Computed values

We ran TASK on the (010) surface of ordered Mg0.2Zn0.8O (Immm) (6.4 Å thin film) and found that its electron affinity is 2.02 eV. Experimentally, Mg0.2Zn0.8O (P63mc) has an electron affinity of 3.7 eV (film, UPS and UV-vis Tauc gap).
When the (100) surface of Mg6AuGa (I4/mmm) (4.9 Å film) is calculated with HSE06, the calculated band gap is 0.00 eV.
When CsPSSe2 (Immm) is calculated with SevenNet-0 (machine-learned potential) (remark: without LO-TO splitting), the highest zone-center phonon is 406 cm-1.
When the Ag_Ir defect in Ti-Ir-Pd compound Ti6IrPd (Pm-3) (substituted fraction x = 1/4) is calculated with HISS, the density of states within about 0.4 eV of the Fermi level is 0.719 states/eV per atom.
We ran PBEsol on the Co_Cu defect in copper gallium titanium oxide (CuGaTi2O6) (R3) (substituted fraction x = 1/4) and found that its calculated widest gap near the Fermi level is 0.344 eV and its calculated gap between filled and empty levels is 0.344 eV.
When BiSbO4 (I4_1/a) is calculated with optB88-vdW, the hole mass (harmonic mean over directions) is 1.439 m_e.
We ran HSEsol on the (110) surface of Sc-Co-Ga compound Sc5Co4Ga (P4/mmm) (6.6 Å thin film) (remark: doubtful: it includes the strain energy of another functional's geometry) and found that its surface energy is 1.80 J/m2.
When the (100) surface of Pt-Cu compound Pt3Cu4 (C2/m) (10.4 Å thin film) is calculated with PBEsol, the density of states within about 0.2 eV of the Fermi level is 0.649 states/eV per atom.
We ran r²SCAN on the (110) surface of Au-Ag-Zn compound Au5Ag4Zn (P4/mmm) (8.1 Å thin film) and found that its calculated band gap is 0.00 eV.
We ran LDA on the (110) surface of Ag-Zn-Ga compound AgZn2Ga (P4/mmm) (9.6 Å thin film) (remark: doubtful) and found that its density of states within about 0.2 eV of the Fermi level is 0.214 states/eV per atom.
When the As_Sn defect in La-Au-Sn compound La5AuSn2 (Pbam) (substituted fraction x = 1/8) is calculated with HSE06, the density of states within about 0.4 eV of the Fermi level is 0.736 states/eV per atom.
We ran WC on the (100) surface of SrRh2Bi2 (P21/m) (9.6 Å film) (remark: doubtful: it includes the strain energy of another functional's geometry) and found that its surface energy is 0.73 J/m2.
We ran r²SCAN on the Al_Sc defect in wolframite-type NbScO4 (P2/c) (substituted fraction x = 1/4) and found that its substitution energy is 2.13 eV.
When a neutral Rh-on-Mn antisite in MnRh5Cu2 (I4/mmm) (32-atom cell) is calculated with PBEsol (remark: doubtful: it relaxed to a cell whose proportions differ from the given one's by over 8%), the density of states within about 0.4 eV of the Fermi level is 1.064 states/eV per atom, the spin polarisation near the Fermi level is 14.65 %, the net spin moment of the cell is 5.327 μB and the largest spin moment on one atom is 2.465 μB.
When the Hf-V compound HfV5 (P2/m) is calculated with r²SCAN, the volume is 14.7 Å³/atom.
When the neutral V_Bi defect (12-fold site) in Mg-Bi compound MgBi2 (C2/m) (36-site supercell) is calculated with HSE06 (remark: doubtful: the cells may differ in a second way, such as a distortion that only some of them made, so their differences needn't come from the stated change), the density of states within about 0.4 eV of the Fermi level is 0.331 states/eV per atom.
When a (001) film of MoSi2 (about 8 Å thick) is calculated with WC, the density of states within about 0.2 eV of the Fermi level is 0.531 states/eV per atom.
We ran HISS on the Mg_Ir defect in A15 IrNb3 (substituted fraction x = 1/8) and found that its density of states within about 0.4 eV of the Fermi level is 0.515 states/eV per atom.
When the Ta_Ca defect (14-fold site) in Sr-Ca-Mg compound SrCa8Mg4 (C2/m) (substituted fraction x = 1/16) is calculated with LDA, the density of states within about 0.4 eV of the Fermi level is 1.148 states/eV per atom.
When a nanosheet of CaGe2As2 (R-3m) (1 monolayer) is calculated with PET-MAD-S 1.6 (machine-learned potential) (remark: doubtful: it includes the strain energy of another functional's geometry), the formation energy is -0.34 eV/atom.
When Ga3AgPt2Pd2La2 (I2_12_12_1) is calculated with HSE06 (remark: doubtful: it includes the strain energy of another functional's geometry), the energy of mixing from La2Pd4AgGa3 and La2Pt4AgGa3 in the P-4m2 structure is -4.333 meV/atom.
When the Au_Cu defect in Ti-Cu-Al compound TiCuAl (I4mm) (substituted fraction x = 1/9) is calculated with AM05, the density of states within about 0.4 eV of the Fermi level is 0.714 states/eV per atom.
We ran r²SCAN on the neutral V_C defect (site 1 of 4) in ordered Sn0.5Si1.5GeC (P3m1) (48-atom supercell, elemental reference states) and found that its formation energy is 0.65 eV.
We ran PBEsol+SOC on the Mo_Al defect (next to 3 C) in Al6C3N2 (R-3m) (substituted fraction x = 1/18) and found that its net spin moment of the cell is 0.956 μB, its largest spin moment on one atom is 0.581 μB and its largest orbital moment on one atom, in size is 0.030 μB.
We ran HSE06 on the (010) surface of ordered Cd0.4Hg0.2Zn0.4S (Cm) (4.0 Å thin film) and found that its electron affinity is 3.47 eV.
When the (100) surface of YMnVSi2 (I-4m2) (3.8 Å film) is calculated with PBEsol+DMFT, the calculated band gap is 0.00 eV.
We ran LDA on a (001) film of ScZrBi (about 8 Å thick (on the ordered crystal's own axes)) and found that its work function is 3.21 eV.
When the neutral S_i defect in La6NSe3S2 (C2/m) (36-site supercell) is calculated with LDA, the density of states within about 0.4 eV of the Fermi level is 0.358 states/eV per atom.
When the Ca-Rh-Pt compound Ca6RhPt (Amm2) is calculated with HISS, the density of states within about 0.4 eV of the Fermi level is 0.477 states/eV per atom.
When the Ga_Al defect (next to 2 Al) in Y-Cu-Al compound Y3CuAl3 (P-1) (substituted fraction x = 1/12) is calculated with N12, the substitution energy is -0.53 eV.
When the Li_Na defect in VNaO2F2 (P2_1) (substituted fraction x = 1/4) is calculated with DD-RSH-CAM, the calculated widest gap near the Fermi level is 6.100 eV and the calculated gap between filled and empty levels is 6.100 eV.
We ran PBEsol on a neutral Si vacancy in Ge7Si (P21/m) (64-atom cell, Ge-rich) and found that its formation energy is 2.25 eV.